Computed values

Formula, Space group, Functional, Static εr, experimental value
CaSnSiO5, C2/c, HSEsol, 19, "static permittivity 11.4 (polycrystal, microwave dielectric measurement)"
rock-salt NaCl, Fm-3m, r²SCAN+rVV10, 5, static permittivity 5.62 (rock-salt)
rock salt strontium sulfide, -, r²SCAN+D3, 10, static permittivity 9.4
BiTeI (bismuth telluroiodide), P3m1, DFT (PBEsol), 27, -